Calculated properties

| Crystal | Space group | Functional | Remark | Highest optical phonon frequency at Γ [cm⁻¹] | experiment |
|---|---|---|---|---|---|
| perovskite LaScO₃ | - | PBEsol | without LO-TO splitting | 660 | - |
| α-O | - | BLYP+D3 | without LO-TO splitting | 1468 | - |
| Mg₂SiO₄ | Fddd, no. 70 | PBEsol | without LO-TO splitting | 962 | Mg2SiO4 (spinel, Fd-3m): highest zone-centre phonon 837 cm⁻¹ (powder, micro-Raman) |
| Sc₂Te₃ | R3̄, no. 148 | r2SCAN | without LO-TO splitting | 274 | - |